## Pb3V2O8 (space group P21/c)
DFT (r2SCAN) results
volume: 15.5 Å³ per atom
experiment: Pb3V2O8 (R-3m): volume = 16.27 Å³/atom (diffraction)

## monoclinic HfNb3Mn8 (space group Cm)
DFT (r2SCAN) results
volume: 15.0 Å³ per atom

## tetragonal Ti2CuBi3 (space group P-4m2)
DFT (r2SCAN) results
volume: 21.7 Å³ per atom

## tetragonal Sc5Ni4Ru (space group P4/mmm)
DFT (r2SCAN) results
volume: 15.8 Å³ per atom

## monoclinic Sc6Sb5As (space group C2/m)
DFT (r2SCAN) results
volume: 24.6 Å³ per atom

## triclinic Gd2Ge2O7 (gadolinium pyrogermanate) (space group P1)
DFT (r2SCAN) results
volume: 13.1 Å³ per atom

## tetragonal Na7O2At3 (space group I4/mmm)
DFT (r2SCAN) results
volume: 24.1 Å³ per atom

## tetragonal Nb7Ru (space group I4/mmm)
DFT (r2SCAN) results
volume: 17.3 Å³ per atom